Computed values

rVV10 run on Y2In2Se5S (Cm, #8) finished: cell volume per atom = 28.9 Å³ per atom
PBEsol run on Na2SrPbCl6 (R3) finished: cell volume per atom = 28.2 Å³ per atom
LDA run on Rb2InScS4 (P-3m1) finished: cell volume per atom = 23.2 Å³ per atom
HSE06 run on CoIr3Sb4Te4 (R3) finished: cell volume per atom = 21.5 Å³ per atom
HSE06 run on Al3B2P3As2 (R3m, #160), (0001)-plane biaxial strain: +0.75% finished: cell volume per atom = 17.9 Å³ per atom
LDA run on BaPt3Ag2 (P6/mmm) finished: cell volume per atom = 19.2 Å³ per atom
PBEsol run on MgTiN2 (R-3m, #166) finished: cell volume per atom = 9.7 Å³ per atom
PET-MAD-S 1.6 (machine-learned potential) run on NaBrF2 (P63/mmc, #194), -0.5% uniaxial deformation along [0001] finished: cell volume per atom = 18.1 Å³ per atom
PBEsol run on Mn2FeSn (P4/mmm) finished: cell volume per atom = 13.2 Å³ per atom
r2SCAN+SOC run on SrCuGe (I41md) finished: cell volume per atom = 22.9 Å³ per atom
Tersoff (force field) run on α-cristobalite SiO2 (P41212, #92), (001)-plane biaxial strain: +1% finished: cell volume per atom = 15.5 Å³ per atom; vs lab value: unstrained SiO2 (P41212): volume = 14.36 Å³/atom (301 K, diffraction)
PBEsol run on Ge9C (R3m) finished: cell volume per atom = 20.7 Å³ per atom
GFN1-xTB (tight binding) run on wurtzite InP (P63mc, #186), -2.4% uniaxial deformation along [11-20] finished: cell volume per atom = 26.5 Å³ per atom; vs lab value: unstrained InP (F-43m): volume = 25.41 Å³/atom (diffraction)
HSE06 run on Ge2Sn5C (Pmm2, #25) finished: cell volume per atom = 26.5 Å³ per atom
HSE06 run on CaAuAgGe2 (F222, #22) finished: cell volume per atom = 20.5 Å³ per atom
r2SCAN+SOC run on M-type LuTaO4 (C2/c), -0.8% biaxial strain in the (001) plane finished: cell volume per atom = 11.7 Å³ per atom; vs lab value: unstrained LuTaO4 (P2/c): volume = 11.92 Å³/atom (diffraction)